Compound & Symmetry & Case & Method & Remark & Result & observed \\
\hline
InGaAsSb & P3m1 & biaxially strained by +1.5% in the (11$\bar{2}$0) plane & PBE0+SOC & - & atomic volume 29.3 A^3/atom & - \\
InCrAg$_{2}$O$_{4}$ & C2/m & - & PBEsol & not the ground state & largest single-site spin moment (m$_{max}$) 2.536 μ_B & - \\
HfSiO4 & I41/amd & at 15 GPa & PBE0 & - & computed band gap E$_{g}$ 8.43 eV & HfSiO4 (amorphous) at ambient pressure: band gap = 6.0 eV \\
GaTiSi & Cmcm & - & r2SCAN-L & - & atomic volume 15.0 A^3/atom & - \\
In$_{4}$PAs$_{2}$Sb & I$\bar{4}$2m & - & GFN1-xTB (tight binding) & without LO-TO splitting & maximum zone-center phonon frequency (no LO-TO splitting) 328 cm^-1 & - \\
Cu2InGaTe4 & I-42m & - & r2SCANh & - & computed E$_{g}$^dir 0.803 eV & Cu2InGaTe4 (alloy, I-42d): band gap = 1.27 eV (film, optical absorption) \\
AsSeCl & P2$_{1}$/m & - & TASK & - & computed band gap E$_{g}$ 1.47 eV & - \\
AlZn$_{2}$LaGe & Imm2 & - & r2SCAN & - & atomic volume 19.6 A^3/atom & - \\
PbBr$_{2}$ (plumbous bromide) & Fm$\bar{3}$m & - & TASK & - & computed E$_{g}$^dir 4.403 eV & PbBr2 (Pnma): optical gap = 3.93 eV (8 K, two-photon excitation spectroscopy) \\
SnPbSeTe & R3m & - & revPBE0 & - & computed band gap E$_{g}$ 0.88 eV & - \\
GeSi$_{4}$C$_{5}$ & I$\bar{4}$m2 & - & r2SCAN & - & transverse elastic wave velocity in the polycrystal 7.117 km/s; Debye temperature from elastic wave velocities 1059 K & - \\
GaRbGe & P6$_{3}$/mmc & - & SevenNet-0+D3(BJ) (machine-learned potential) & - & atomic volume 29.9 A^3/atom & - \\
InSc$_{3}$N$_{4}$ & Pm$\bar{3}$m & pressure: 1.5 GPa & GW (G₀W₀@HSE06) & - & computed band gap E$_{g}$ 1.24 eV & - \\
half-Heusler NbIrGe & F-43m & - & LDA & - & atomic volume 17.4 A^3/atom & NbIrGe (Pnma): volume = 15.52 Å³/atom (diffraction) \\
MoTi$_{2}$S$_{5}$Se & P3m1 & - & rVV10 & - & C$_{33}$ 51.85 GPa; C$_{44}$ 15.68 GPa; ν$_{VRH}$ 0.229 & - \\
CoB (cobalt monoboride) & Pnma & biaxially strained by -3% in the (010) plane & MACE-MPA-0 (machine-learned potential) & - & frequency of the lowest Γ-point optical mode (negative values denote imaginary frequencies) 183.6 cm^-1 & - \\
RuAl2 & I4/mmm & - & r2SCAN-L & - & DOS within ~0.4 eV of E$_{F}$ 0.206 states/eV per atom & - \\
Al$_{7}$Ti & Fm$\bar{3}$m & - & rSCAN & - & DOS within ~0.2 eV of E$_{F}$ 0.615 states/eV per atom & - \\
Ta$_{2}$CaSr$_{3}$O$_{9}$ & P$\bar{3}$m1 & - & PBEsol & doubtful & harmonic average of the effective mass of holes over crystal directions 1.389 mₑ & - \\
Ga$_{3}$Ag$_{2}$Ba & P6/mmm & same cell size and shape as BaAg$_{2}$Sn$_{3}$ & HSE06 & - & computed band gap E$_{g}$ 0.00 eV & - \\
TiCo2Pt & P4/mmm & - & SevenNet-l3i5 (machine-learned potential) & without LO-TO splitting & maximum zone-center phonon frequency (no LO-TO splitting) 234 cm^-1 & - \\
SnRhAgS$_{4}$ & Imma & - & GW (G₀W₀@r2SCAN) & - & computed band gap E$_{g}$ 1.51 eV & - \\
Pd5Au & P4/mmm & - & HSE06 & doubtful: it relaxed to a cell whose proportions differ from the given one's by over 8% & atomic volume 15.4 A^3/atom & - \\
HgLiKS$_{2}$ & I$\bar{4}$m2 & - & PBEsol & - & electron effective mass 0.18 mₑ & - \\
NiNbSi & Imma & - & LDA & - & DOS within ~0.2 eV of E$_{F}$ 0.674 states/eV per atom & - \\
Al6P2AsSb3 & P3m1 & +1.5% biaxial strain in the (11-20) plane & HSE06 & - & atomic volume 25.6 A^3/atom & - \\
NbSrO$_{2}$ & R$\bar{3}$m & - & PBEsol & - & ΔH$_{f}$ -2.08 eV/atom & - \\
Cu$_{5}$Ag & P4/mmm & - & EAM (force field) & - & atomic volume 12.8 A^3/atom & - \\
GaMg$_{2}$KO$_{4}$ & I$\bar{4}$2m & - & HSE06 & - & computed E$_{g}$^dir 4.496 eV; harmonic average of the effective mass of holes over crystal directions 4.174 mₑ & - \\
Ni$_{2}$Sr$_{2}$OSe$_{2}$F$_{2}$ & I4/mmm & pressure: 12 GPa & r2SCAN & without LO-TO splitting & maximum zone-center phonon frequency (no LO-TO splitting) 539 cm^-1 & - \\
CdPdTi$_{6}$ & Pm$\bar{3}$ & - & SCAN+rVV10 & - & ΔH$_{f}$ -0.25 eV/atom & - \\
YSeF (yttrium selenide fluoride) & P6$_{3}$mc & - & SevenNet-0 (machine-learned potential) & without LO-TO splitting & maximum zone-center phonon frequency (no LO-TO splitting) 296 cm^-1 & - \\